Calculated properties

Compound, Space group, Method, Result, experiment
lithium technetium oxide Li7TcO6, "R3, no. 146", HSE, calculated E_g (direct) 1.36 eV, -
chromium titanium bromide CrTiBr6, "C2/c, no. 15", HSE, calculated E_g (direct) 2.18 eV, -
sodium technetium oxide Na3Tc2O6, "C2/m, no. 12", HSE, calculated E_g (direct) 0.69 eV, -
Ti2Ni2RhIrAl2, "P-4m2, no. 115", r²SCAN, calculated E_g (direct) 0.37 eV; calculated band gap including spin-orbit coupling 0.13 eV, -
AgZnPS4, I-4, r²SCAN, calculated E_g (direct) 2.85 eV, "AgZnPS4 (Pna21): band gap 2.76 eV (powder, optical gap)"
silver manganese plutonium oxide AgMnPuO6, "P-31c, no. 163", r2SCAN+U, calculated E_g (direct) 0.39 eV; calculated band gap including spin-orbit coupling 0.16 eV, -
NpBrCl2, "Cc, no. 9", HSE, calculated E_g (direct) 3.29 eV, -
C21H36O8, "P1, no. 1", HSE, calculated E_g (direct) 6.36 eV; calculated band gap including spin-orbit coupling 6.36 eV, -
thallium plutonium tin sulfide Tl3Pu3SnS8, "R-3m, no. 166", HSE, calculated E_g (direct) 0.43 eV, -
hafnium titanium selenide HfTi2Se4, "C2/m, no. 12", HSE, calculated E_g (direct) 0.57 eV, -
sodium cadmium chloride Na6CdCl8, "Fm-3m, no. 225", HSE, calculated E_g (direct) 5.60 eV; calculated band gap including spin-orbit coupling 5.60 eV, -
Sr2Zn(OH)6, P21/c, HSE, calculated E_g (direct) 5.46 eV; calculated band gap including spin-orbit coupling 5.46 eV, -